First-principles data

rhombohedral Cl₃Cu₄I (R3m, No. 160) (under -1% of biaxial strain in the (111) plane (on the ordered crystal's own axes)) was studied in r²SCAN, where its computed largest energy gap near the Fermi level equals 1.074 eV and its computed HOMO-LUMO gap equals 1.074 eV.
Within HSEsol, monoclinic GeN₄SnZn₂ (Pc, No. 7) is found to have a computed largest energy gap near the Fermi level of 1.931 eV and a computed HOMO-LUMO gap of 1.931 eV.
hexagonal rubidium chromium chloride Rb₃Cr₂Cl₉ (P6₃/mmc, No. 194) was studied in HSE06, where its computed largest energy gap near the Fermi level equals 3.892 eV, its computed HOMO-LUMO gap equals 3.892 eV and its largest on-site spin moment equals 2.944 μB.
Within LDA, rhombohedral F₁₂ORb₂Zr₃ (R3̄m, No. 166) is found to have a computed largest energy gap near the Fermi level of 5.722 eV and a computed HOMO-LUMO gap of 5.722 eV.
A neutral scandium vacancy (site 1 of 2) in rhombohedral scandium gallium aluminum oxide Sc₂GaAlO₆ (R3, No. 146) (40-atom cell) was studied in PBEsol, where its computed largest energy gap near the Fermi level equals 4.245 eV and its computed HOMO-LUMO gap equals 0.000 eV.
Substitutional arsenic on the selenium site in a sheet of Sb₂SeTe₂ (under +1.2% of biaxial strain in its plane, 1 in 7) was studied in HSE06, where its computed largest energy gap near the Fermi level equals 0.549 eV, its computed HOMO-LUMO gap equals 0.122 eV and its largest on-site spin moment equals 0.109 μB.
tetragonal hafnium titanium zirconium oxide HfTiZr₂O₈ (I4̄2m, No. 121) was studied in HSEsol, where its computed largest energy gap near the Fermi level equals 5.067 eV and its computed HOMO-LUMO gap equals 5.067 eV.
Substitutional arsenic on the phosphorus site (site 3 of 3) in rhombohedral Ga₃H₂P₃ (R3m, No. 160) (1 in 12) was studied in HSE06@PBE, where its computed largest energy gap near the Fermi level equals 2.199 eV and its computed HOMO-LUMO gap equals 2.199 eV.
C substituting for N (site 3 of 8) in GeSi2N4 (Pm) (6.25% C) was studied in HSE06@PBE, where its computed largest energy gap near the Fermi level equals 2.358 eV, its computed HOMO-LUMO gap equals 1.867 eV, its total spin moment per cell equals 1 μB and its largest on-site spin moment equals 0.227 μB.
Within PBE, substitutional phosphorus on the oxygen site (site 2 of 3) in thortveitite-type As₂Mg₂O₇ (C2/m, No. 12) (4.76% P) is found to have a computed largest energy gap near the Fermi level of 1.005 eV and a computed HOMO-LUMO gap of 0.400 eV.
Substitutional gallium on the germanium site (site 2 of 2) in monoclinic Ge₃N₈Zr₃ (C2, No. 5) (1 in 6) was studied in vdW-DF2, where its computed largest energy gap near the Fermi level equals 1.628 eV and its computed HOMO-LUMO gap equals 0.000 eV.
Within PBE0, a neutral barium vacancy (site 4 of 4) in triclinic Ba₄Cu₂O₃S₃ (P1, No. 1) (36-atom cell) (remark: doubtful) is found to have a computed largest energy gap near the Fermi level of 1.195 eV.
Substitutional cadmium on the gallium site (site 1 of 2) in defect chalcopyrite Ga₂HgTe₄ (I4̄, No. 82) (1 in 10) was studied in r2SCAN+D3(BJ), where its computed largest energy gap near the Fermi level equals 1.107 eV and its computed HOMO-LUMO gap equals 0.000 eV.
A neutral lithium vacancy in trigonal lithium tin nitride Li₂SnN₂ (P3̄m1, No. 164) (45-atom cell) was studied in AM05, where its computed largest energy gap near the Fermi level equals 2.125 eV and its computed HOMO-LUMO gap equals 0.000 eV.
Within mBJ, Ba substituting for Y in YScInN3 (Imm2) (1 in 5) is found to have a computed largest energy gap near the Fermi level of 1.720 eV and a computed HOMO-LUMO gap of 0.000 eV.
In experiments on undoped GeO2 (hexagonal, quartz type, P3121), the band gap is 6.6 eV. Within HSE06@PBE, a neutral germanium vacancy in hexagonal GeO₂ (27-atom cell) is found to have a computed largest energy gap near the Fermi level of 1.168 eV, a computed HOMO-LUMO gap of 0.805 eV, a total spin moment per cell of 4 μB and a largest on-site spin moment of 0.611 μB.
RbLaTiO4 (I4mm) was studied in PBEsol, where its computed largest energy gap near the Fermi level equals 2.538 eV and its computed HOMO-LUMO gap equals 2.538 eV.
As measured, undoped GaN (wurtzite, P63mc) has a band gap of 3.4 eV (at Γ). The neutral nitrogen self-interstitial in gallium nitride GaN (36-atom cell) was studied in PBEsol, where its computed largest energy gap near the Fermi level equals 0.431 eV and its computed HOMO-LUMO gap equals 0.000 eV.
Within PBE, a neutral sodium antisite on the niobium site in cubic KNaNbO₆Sb (F4̄3m, No. 216) (40-atom cell) (remark: doubtful: the moment doesn't fit the electron count, so bands are partly filled on this k-mesh) is found to have a computed largest energy gap near the Fermi level of 2.208 eV and a computed HOMO-LUMO gap of 0.000 eV.
orthorhombic lead zirconium titanium oxide Pb₃ZrTi₂O₉ (Pmm2, No. 25) was studied in HSEsol, where its computed largest energy gap near the Fermi level equals 3.283 eV and its computed HOMO-LUMO gap equals 3.283 eV.
Within PBEsol, monoclinic AlAs₂GaIn₄P₄ (P2, No. 3) is found to have a computed largest energy gap near the Fermi level of 0.643 eV and a computed HOMO-LUMO gap of 0.643 eV.
Within r²SCAN, substitutional tellurium on the iodine site in a sheet of IPZr (6.25% Te) is found to have a computed largest energy gap near the Fermi level of 1.831 eV and a computed HOMO-LUMO gap of 0.000 eV.
Substitutional gallium on the germanium site in rhombohedral Ge₃N₈Si₃ (R3, No. 146) (1 in 6) was studied in PBE, where its computed largest energy gap near the Fermi level equals 2.747 eV and its computed HOMO-LUMO gap equals 0.000 eV.
F substituting for O (site 4 of 4) in ScTaO4 (Pc) (12.5% F) was studied in PBE, where its computed largest energy gap near the Fermi level equals 2.990 eV and its computed HOMO-LUMO gap equals 0.000 eV.
Experimentally, S2Sn (P-3m1) has a band gap of 2.3 eV (hexagonal). Within r2SCAN+rVV10, berndtite (S₂Sn) (P3̄m1, No. 164) is found to have a computed largest energy gap near the Fermi level of 1.818 eV and a computed HOMO-LUMO gap of 1.818 eV.
monoclinic AlB₂Sb₃ (Cm, No. 8) was studied in mBJ, where its computed largest energy gap near the Fermi level equals 0.619 eV and its computed HOMO-LUMO gap equals 0.619 eV.
A neutral hydrogen interstitial in orthorhombic potassium magnesium phosphide KMgP (Cmme, No. 67) (under -4.5% of biaxial strain in the (110) plane (on the ordered crystal's own axes), 24-atom cell) was studied in HSE06@PBE (remark: doubtful), where its computed largest energy gap near the Fermi level equals 1.097 eV and its total spin moment per cell equals 1 μB.
trigonal BiGe₂SbTe₅ (P3m1, No. 156) was studied in rev-vdW-DF2, where its computed largest energy gap near the Fermi level equals 0.408 eV and its computed HOMO-LUMO gap equals 0.408 eV.
As measured, HgS (P3221) has a band gap of 2.0 eV (red form). trigonal mercury sulfide HgS (P3₂21, No. 154) was studied in HSE06@PBE, where its computed largest energy gap near the Fermi level equals 2.720 eV and its computed HOMO-LUMO gap equals 2.720 eV.
When CuCrS2 (R3m) is measured, the band gap is 0.83 eV (nanostructure, UV-vis-NIR absorption). Within LDA, rhombohedral copper chromium sulfide CuCrS₂ (R3m, No. 160) is found to have a computed largest energy gap near the Fermi level of 0.291 eV and a computed HOMO-LUMO gap of 0.291 eV.
As measured, undoped CSi (4H, P63mc) has a band gap of 3.3 eV. Within HSE06@PBE, a neutral silicon antisite on the carbon site (site 1 of 2) in 4H-CSi (32-atom cell) is found to have a computed largest energy gap near the Fermi level of 1.321 eV and a computed HOMO-LUMO gap of 1.321 eV.
Within PBEsol, rhombohedral indium aluminum antimonide InAlSb₂ (R3m, No. 160) is found to have a computed largest energy gap near the Fermi level of 0.219 eV and a computed HOMO-LUMO gap of 0.219 eV.